First-principles data

We ran mBEEF on Sc2MgB6(10-10) surface (P6/mmm, #191) (film 9.3 angstroms in thickness) and found that its density of states within about 0.2 eV of the Fermi level is 0.233 states/eV per atom.

We ran r²SCAN on a Sn_{Y} center (site 1 of 2) in cubic yttrium sesquioxide (Ia-3, #206) (1 of 16 replaced) and found that its calculated widest gap near the Fermi level is 2.840 eV and its calculated gap between filled and empty levels is 0.179 eV. Experiment gives undoped Y2O3 (Ia-3) a band gap of 5.6 eV (approximate value).

We ran r²SCAN on the (100) facet of YNi2B2C (yttrium nickel borocarbide) (I4/mmm, #139) (film 7.0 angstroms in thickness) and found that its calculated band gap is 0.0 eV. As measured, bulk YNi2B2C (I4/mmm) has a band gap of 0 eV (a metal, no gap).

When Ag substituting for Ru (next to 7 Al and 1 Mo) in MoRu6Al5 (Immm) (1 in 12) is calculated with r²SCAN, the lattice constant a is 4.274 Å, the lattice constant b is 6.021 Å, the lattice constant c is 12.76 Å, the mean distance from the doped site to its 8 nearest neighbours is 2.714 Å and the change in volume per atom is 1.198 %.

When PbSnGeBr6 (P312, #149) is calculated with GW (G0W0 from HSE06), the calculated band gap is 3.3 eV.

We ran r²SCAN on a Ta_{Ga} center in chalcopyrite CGSe (1 of 10 replaced) and found that its substitution energy is 1.6 eV.

When CdRbCO3F (P-6c2, #188) is calculated with r²SCAN, the calculated widest gap near the Fermi level is 3.725 eV and the calculated gap between filled and empty levels is 3.725 eV. In the lab, CdRbCO3F (P-6c2) shows a band gap of 5.35 eV (optical absorption edge).

When Sn6CuAu2Ni3(10-10) surface (P-3m1, #164) (film 10.6 angstroms in thickness) is calculated with PBEsol, the density of states within about 0.2 eV of the Fermi level is 0.534 states/eV per atom.

When HgNaRb2F6 (Fm-3m, #225) is calculated with r²SCAN (remark: doubtful: the cells may differ in a second way, such as a distortion that only some of them made, so their differences needn't come from the stated change), the density of states within about 0.4 eV of the Fermi level is 0.504 states/eV per atom.

We ran optB88-vdW on Cs2CuAuCl6 (I4/mmm) (remark: doubtful: it includes the strain energy of another functional's geometry) and found that its formation energy is -1.4 eV per atom.

We ran HSE06 on a Ta_{Nb} (q = 0) center in NbTaSi3C5 (P3m1, #156) (40-atom supercell, referenced to the pure elements) (remark: doubtful: it includes the strain energy of another functional's geometry) and found that its formation energy is -0.2 eV.

We ran PBEsol on the (10-10) surface of Hf2CuZn6 (P-3m1) (9.2 Å film) and found that its work function is 4.0 eV.